Computed values

CsYCdSe<sub>3</sub> (cesium yttrium cadmium selenide) (space group Cmcm, #63) by RPBE → V/N 35 Å^3/atom [measured: volume = 30.91 Å³/atom (153 K, diffraction)]
CaNb2O6 (space group Pbcn), on the r2SCAN structure by HISS → calculated band gap 6.1 eV
LiV<sub>3</sub>O<sub>8</sub> (lithium vanadium oxide) (space group P2<sub>1</sub>/m, #11) by BLYP → V/N 12 Å^3/atom [measured: volume = 11.48 Å³/atom (diffraction)]
CdI2-type MgI<sub>2</sub> by r2SCAN+D3 → unit-cell parameter a 4.154 Å, length of lattice vector c 6.903 Å [measured: a = 4.148, c = 6.894 Å (hexagonal)]
HgIn2Te4 (space group I-42m) by rVV10 → unit-cell parameter a 6.321 Å, length of lattice vector c 12.831 Å [measured: a = 6.186, c = 12.37 Å (defect stannite)]
YNiSb (yttrium nickel antimonide) (space group F-43m, #216) by rVV10 → formation energy -0.8 eV per atom
3R-CuGaO<sub>2</sub> by PBE+D3 → formation energy -1.3 eV per atom
rutile SnO2 (space group P42/mnm) by B3LYP (remark: of the electrons alone, at long wavelengths) → real part of the refractive index 2.00, linear birefringence 0.0986 [measured: refractive index = 1.996 (tetragonal, at 589 nm), size of the birefringence = 0.096 (cassiterite (tetragonal))]